HSE06@PBE gives Cl3 Ga1 I3 Sb1 [No. 143] a computed minimum direct band gap of 2.631 eV.
hybrid DFT (HSE06) gives As2 Ga1 Li1 O7 [No. 5] a computed minimum direct band gap of 4.779 eV.
PBE0@PBE gives B4 magnesia (under biaxial strain of +2% in the (11-20) plane) a computed minimum direct band gap of 5.751 eV. When unstrained MgO (Fm-3m) is measured, the band gap is 7.77 eV (reflectance).
DFT-LDA gives ordered Ga0.6Al0.4N [No. 119] a computed minimum direct band gap of 2.592 eV. Measurements on Ga0.6Al0.4N (alloy, wurtzite, P63mc) find a band gap of 4.22 eV (film, 295 K, optical transmission).
DFT (PBEsol) predicts that B1 rubidium chloride has a computed minimum direct band gap of 4.700 eV. Experimentally, RbCl (Fm-3m) has a band gap of 8.5 eV (rock salt, mostly low-temperature values).
DFT (PBEsol) gives hafnium orthosilicate [No. 3] (+4.5% shear deformation between [001] and [010]) a computed minimum direct band gap of 4.711 eV.
DFT (PBE) predicts that a sheet of InGaS2 (-1% biaxial strain in its plane) has a computed minimum direct band gap of 2.097 eV.
HSE06@PBE predicts that Al2 As1 Ga1 P2 [No. 44] has a computed minimum direct band gap of 2.258 eV.
DFT-LDA gives Al2NP [P-6m2] a computed minimum direct band gap of 0.847 eV.
DFT (PBEsol) predicts that CsCu3S2 [C2/m] has a computed minimum direct band gap of 0.641 eV.
hybrid DFT (HSE06) gives Ba1 O6 Pb1 Zr2 [No. 25] (under biaxial strain of +3% in the (100) plane) a computed minimum direct band gap of 4.857 eV.
DFT (PBEsol) gives ilmenite cadmium metastannate (under biaxial strain of +2% in the (10-10) plane) a computed minimum direct band gap of 1.000 eV. Experimentally, unstrained CdSnO3 (ilmenite, R-3) has a band gap of 3.07 eV.
r2SCAN+rVV10 predicts that hexagonal GST-147 (under biaxial strain of +2.4% in the (0001) plane) has a computed minimum direct band gap of 0.270 eV.
HSE06@PBE predicts that chalcopyrite MgSnAs2 [I-42d] has a computed minimum direct band gap of 1.156 eV.
hybrid DFT (HSE06) predicts that AlN [P-6m2] has a computed minimum direct band gap of 2.690 eV. In the lab, AlN (F-43m) shows a smallest direct gap of 5.93 eV (film, spectroscopic ellipsometry).
hybrid DFT (HSE06) predicts that ordered ZnS0.5Se0.5 [No. 156] (under biaxial strain of +3% in the (0001) plane) has a computed minimum direct band gap of 2.350 eV.
HSE06@PBE gives defect chalcopyrite cadmium thioaluminate a computed minimum direct band gap of 4.026 eV. Measurements on it find an optical gap of 3.94 eV (assuming a direct transition, at 85 K, from optical transmittance and reflectance, on a single crystal).
HSE06@PBE gives Al1 B2 N3 [No. 155] a computed minimum direct band gap of 2.717 eV.
PBEsol+D3(BJ) gives C1 Ge1 Se4 [No. 9] a computed minimum direct band gap of 1.134 eV.
DFT-LDA gives ReSSe [P-1] (+2% biaxial strain in the (001) plane, other dimensions held) a computed minimum direct band gap of 0.976 eV. Experimentally, unstrained ReSSe (alloy, P-1) has an optical gap of 1.39 eV (exciton peak in optical absorption).
rev-vdW-DF2 gives F2 Ge2 O1 [No. 12] (under biaxial strain of -0.5% in the (001) plane) a computed minimum direct band gap of 3.409 eV.
DFT-LDA gives AsB3O6 [C2] a computed minimum direct band gap of 5.024 eV.
HSE06@PBE predicts that CsKSnCl6 [F-43m] (-2.4% uniaxial strain along [001], other dimensions held) has a computed minimum direct band gap of 3.790 eV.
PBE0 predicts that ordered InTe0.5S0.5 [No. 69] (+0.8% [001] uniaxial strain) has a computed minimum direct band gap of 0.948 eV.